Simulation summary

We ran HSE06 on the neutral oxygen interstitial (O_i) in RuMgAs (space group No. 62) (supercell size: 24 atoms) and found that its density of states N(E) averaged over approximately EF ± 0.4 eV is 0.309 states/eV per atom.
We ran r2SCAN on a (001) film of ZrTa8Nb2 (about 7 Å thick (on the ordered crystal's own axes), with W for the outermost Ta) and found that its density of states N(E) averaged over approximately EF ± 0.2 eV is 0.952 states/eV per atom.
We ran r²SCAN+D4 on a neutral oxygen-site vacancy (V_O) (site 2 of 2) in Zn3MgO4 (space group No. 63) (supercell size: 32 atoms) and found that its calculated largest eigenvalue gap in the neighborhood of the Fermi level is 2.464 eV and its calculated energy gap between occupied and unoccupied states is 2.464 eV. Experimentally, Zn3MgO4 (alloy, P63mc) has a band gap of 3.83 eV (film, optical absorption).
We ran PET-OMat-S (machine-learned potential) on Ge substituting for Ga in In3GaAs4 (space group Amm2) (1 in 4) and found that its substitution energy is 0.81 eV.
When Te substituting for I in MgH4O2I2 (space group C2/m) (1 in 6) is calculated with WC, the total spin magnetic moment of the cell is 1 μB and the maximum spin magnetic moment on a single atom is 0.317 μB.
We ran vdW-DF-C09 on the (1 1 0) Co2MnTa surface (space group No. 225) (t_film = 8.3 Å) (remark: doubtful: it includes the strain energy of another functional's geometry) and found that its surface energy is 3.02 J/m2.
When a neutral Sn vacancy (site 1 of 3) in Sn3Si4C3 (space group Cm) (30-atom cell, from the pure elements) is calculated with HSE06 (remark: doubtful: it includes the strain energy of another functional's geometry), the defect formation energy is -1.03 eV.
When LuScNb2Si2 (space group P4mm) is calculated with HSE03, the calculated band gap is 0.00 eV.
We ran r2SCAN on a neutral carbon-site vacancy (V_C) (next to 1 Ge and 3 Si) in Ge5Si5C2 (space group No. 1) (supercell size: 24 atoms) and found that its density of states N(E) averaged over approximately EF ± 0.4 eV is 0.174 states/eV per atom.
We ran PBEsol on the (1 1 0) Bi2FeF8 surface (space group No. 12) (t_film = 11.5 Å) and found that its maximum spin magnetic moment on a single atom is 3.432 μB.
We ran r2SCAN on MnAu2Ag6 (space group P-1) and found that its density of states N(E) averaged over approximately EF ± 0.4 eV is 0.291 states/eV per atom, its spin polarization near the Fermi level is -12.42 % and its maximum spin magnetic moment on a single atom is 4.367 μB.
We ran HSE06 on substitutional phosphorus on the sulfur site (P_S) in Hf4SeS (space group No. 187) (1/4 substitution) and found that its density of states N(E) averaged over approximately EF ± 0.4 eV is 0.255 states/eV per atom.
We ran HSE06 on the (1 0 0) Al5GaMn4 surface (space group No. 12) (t_film = 11.8 Å) (remark: doubtful: it includes the strain energy of another functional's geometry) and found that its surface energy is 1.40 J/m2.
When the (001) surface of YAgSSe (space group P21) (13.0 Å film) is calculated with N12-SX, the VBM depth below vacuum is 6.39 eV.
When CoRuSc2 (space group No. 123) is calculated with HISS (remark: doubtful), the Fermi-surface average of vF is 7.979 10⁵ m/s.
When Ta2V4RhNi (space group Pm) is calculated with PBEsol, the formation enthalpy is -0.20 eV per atom.
We ran r²SCAN+SOC on GaCu2PtSc4 (space group No. 166) and found that its density of states N(E) averaged over approximately EF ± 0.4 eV is 0.605 states/eV per atom.
When Al8Ni4Co2RuIr (space group No. 42) is calculated with r2SCAN (remark: doubtful: it includes the strain energy of another functional's geometry), the formation enthalpy is -0.72 eV per atom.
We ran r2SCAN on a (100)-cut slab of NiCoLaP2 (around 8 angstroms thick, outermost lanthanum swapped out for scandium) and found that its density of states N(E) averaged over approximately EF ± 0.2 eV is 0.558 states/eV per atom.
We ran HISS on Sn3AuSb2 (space group No. 139) and found that its density of states N(E) averaged over approximately EF ± 0.4 eV is 0.374 states/eV per atom.
When a (110)-cut slab of ZnNi4 (approximately 12 Å thick, {210} in cubic notation, with platinum replacing the outermost nickel) is calculated with PBEsol, the average nearest-neighbor distance ⟨dNN⟩ is 2.448 Å, the height difference Δz between the highest and lowest atoms is 11.09 Å and the distance from a substituted site to the nearest host atom in the film is 2.473 Å.
When a neutral O vacancy in Ca2BiO4 (space group Fd-3m) (56-atom cell) is calculated with r2SCAN, the density of states N(E) averaged over approximately EF ± 0.4 eV is 0.298 states/eV per atom.
When substitutional iodine on the selenium site (I_Se) (site 4 of 4) in Ga2InTeSe2 (space group No. 1) (1/12 substitution) is calculated with HSE06+D3(BJ), the calculated largest eigenvalue gap in the neighborhood of the Fermi level is 1.154 eV and the calculated energy gap between occupied and unoccupied states is 0.000 eV.
We ran EAM (force field) on Pt3Ag2 (space group R-3m) and found that its softest optical mode frequency at q = 0 (negative if unstable) is 35.35 cm-1.
We ran MACE-MPA-0 (machine-learned potential) on Fe2RhAu5Al4 (space group I4/mmm) and found that its formation enthalpy is -0.27 eV per atom.
When a sheet of Zr4Se3Te5 (space group Pm) (1 layer) is calculated with r²SCAN+D3(BJ), the cleavage energy Ecl is 0.35 J/m2.
We ran r2SCAN on IrGeP (space group Pmn21) and found that its a-axis length is 2.905 Å, its lattice constant b is 5.388 Å and its length of lattice vector c is 6.102 Å.
We ran SG4 on the (1 0 0) IrRuLaB2 surface (space group No. 119) (t_film = 7.8 Å) and found that its surface energy is 2.43 J/m2.
When a neutral tellurium-on-sulfur antisite defect (Te_S) in a sheet of GaInSTe (supercell size: 36 atoms) is calculated with HISS, the calculated largest eigenvalue gap in the neighborhood of the Fermi level is 2.746 eV and the calculated energy gap between occupied and unoccupied states is 2.746 eV.
We ran MACE-MPA-0 (machine-learned potential) on AgLaOSe (space group No. 129) and found that its elastic stiffness c44 is 25.48 GPa, its ν (Hill average) is 0.300, its longitudinal wave velocity of the polycrystalline aggregate is 3.958 km s⁻¹, its shear sound speed (polycrystalline) is 2.114 km s⁻¹ and its elastic Debye temperature θD is 258.5 K.
We ran r2SCAN on a neutral titanium-site vacancy (V_Ti) in Mo2WTiSi8 (space group No. 123) (relative to the pure elements, supercell of 48 atoms) and found that its defect formation energy is 4.19 eV.
We ran mBEEF on substitutional germanium on the sulfur site (Ge_S) in zincblende beryllium monosulfide (1/27 substitution) (remark: doubtful: it includes the strain energy of another functional's geometry) and found that its substitution energy is 5.94 eV.